Simulation summary

At the revPBE level, cubic AuF6Na2Y [Fm-3m, #225] shows a formation energy per atom of -2.70 eV atom⁻¹. Measurements on CdTe (F-43m) find a highest zone-centre phonon of 141 cm⁻¹ (Raman scattering). At the DFT-LDA level, rock-salt CdTe (remark: without LO-TO splitting) shows a highest optical phonon frequency at Γ of 91 1/cm. According to GFN1-xTB (tight binding), monoclinic As7Ga8P [Cm, #8] (+5.4% shear, axes [001] and [010]) has a strain-induced change in total energy of 7.010 meV atom⁻¹ and a shear component of the stress tensor of 1.770 GPa. Experiment gives unstrained AlN (P63mc) a static permittivity of 8.8 (298 K). At the GGA-PBEsol level, cubic AlN [Fm-3m, #225] (+1.2% shear, axes [001] and [110]) (remark: doubtful: differences from other cells or methods may come from unequal k-meshes, smearings or other settings) shows a static dielectric constant ε_0 of 18.1. According to GGA-PBEsol, trigonal AlCu2InO4 [P-3m1, #164] ((10-10)-plane biaxial strain: +2%) has an average volume per atom of 12.0 Å^3/atom. According to HSE06@PBE, trigonal As2Be2Ca [P-3m1, #164] (under uniaxial strain of -2% in the [0001] direction) has a calculated min. direct gap of 2.537 eV. At the HSE06@PBE level, a two-dimensional structure of In6SSe5 (+1.2% in-plane biaxial strain) (remark: doubtful) shows an electron affinity of 4.24 eV. At the MACE-MPA-0 (machine-learned potential) level, rhombohedral GeMg2S6Ti [R3, #146] shows an elastic tensor component C44 of 18.34 GPa, a ν_H of 0.361, a longitudinal sound speed in the polycrystalline material of 5.312 km/s, a S-wave velocity of the polycrystalline material of 2.475 km/s and a Debye temperature from elastic wave velocities of 308.2 K. According to PET-OMAD-S (machine-learned potential), tetragonal AlAs4In4P [I4mm, #107] has a compression modulus of 66 GPa. At the GGA-PBEsol level, tetragonal CuZr [P4/nmm, #129] shows a ρ_0λ within the basal plane of 9.412 10⁻¹⁶ Ω m² and a ρλ along the c-axis of 13.22 10⁻¹⁶ Ω m². In experiments on BN (hexagonal (layered), P63/mmc), the smallest direct gap is 6.42 eV (film, 300 K, photocurrent excitation spectroscopy). At the HSE06@PBE level, h-BN [P63/mmc] (+0.75% biaxial strain in the (0001) plane) shows a calculated min. direct gap of 4.781 eV. At the vdW-DF level, orthorhombic LaNbO6Pb2 [Amm2, #38] (remark: doubtful: it includes the strain energy of another functional's geometry) shows a formation energy per atom of -2.41 eV atom⁻¹. As measured, unstrained Ge (4-layer polytype, P63/mmc) has a highest zone-centre phonon of 299 cm⁻¹ (powder, Raman). According to GGA-PBE, hexagonal-diamond Ge [P63/mmc, #194] (under uniaxial strain of +2.4% in the [11-20] direction) (remark: without LO-TO splitting) has a highest optical phonon frequency at Γ of 269 1/cm. According to GGA-PBEsol, perite (BiClO2Pb) ((100)-plane biaxial strain: -1%) has a maximum first-shell Cl–neighbour separation r_max of 3.630 Å and an out-of-plane strain ε_⊥ for the (100) orientation of 0.487 %. According to r²SCAN, rhombohedral Al4C5Zr2 [R-3m, #166] ((0001)-plane biaxial strain: +0.75%) has a calculated energy gap of 0.00 eV. According to DFT-LDA, ScCu2InO4 [C2/m] (-3% biaxial strain in the (010) plane) has a CBM effective mass of 0.51 m_e. According to GGA-PBEsol, rutile-type Br2Ca (under uniaxial strain of +1% in the [110] direction) has a calculated energy gap of 4.34 eV. At the GGA-PBEsol level, Sr2RuSnO6 [C2/m] (+1% uniaxial strain along [100]) shows a unit-cell edge length a of 9.820 Å, a lattice constant b of 5.593 Å, a cell parameter along the c axis of 5.713 Å, a ρ of 6.407 g cm⁻³, an average nearest-neighbor distance of 2.096 Å and a shortest Sn nearest-neighbour distance of 2.063 Å. According to HSE06@PBE, monoclinic Al5As2PSb2 [Cm, #8] has a calculated min. direct gap of 1.750 eV. At the PET-MAD-S 1.6 (machine-learned potential) level, orthorhombic RuY3 [Pnma, #62] ((001)-plane biaxial strain: -2%) shows a strain-induced change in total energy of 5.868 meV atom⁻¹ and an average in-plane stress (σ_xx + σ_yy)/2 (tensile > 0) of -1.797 GPa. According to PBE+D3(BJ), rhombohedral SSb2SeTe [R3m, #160] ((0001)-plane biaxial strain: +1.5%) (remark: without LO-TO splitting) has a highest optical phonon frequency at Γ of 221 1/cm. When unstrained SiC (4H, P63mc) is measured, the hole mass is 1 m_e (300 K). According to GGA-PBE, 4H-SiC [P63mc] (+0.5% biaxial strain in the (0001) plane) has a hole effective mass m_h* harmonically averaged over directions of 0.612 m_e, a strain-induced change in total energy of 0.916 meV atom⁻¹ and an average in-plane stress (σ_xx + σ_yy)/2 (tensile > 0) of 2.844 GPa. According to MACE-MPA-0 (machine-learned potential), rhombohedral LiNaNbS6V [R3, #146] has a formation energy per atom of -0.90 eV atom⁻¹. According to SevenNet-l3i5+D3(BJ) (machine-learned potential), monoclinic Cd3MgS2Se2 [Cm, #8] ((001)-plane biaxial strain: -1%) has an average volume per atom of 26.0 Å^3/atom.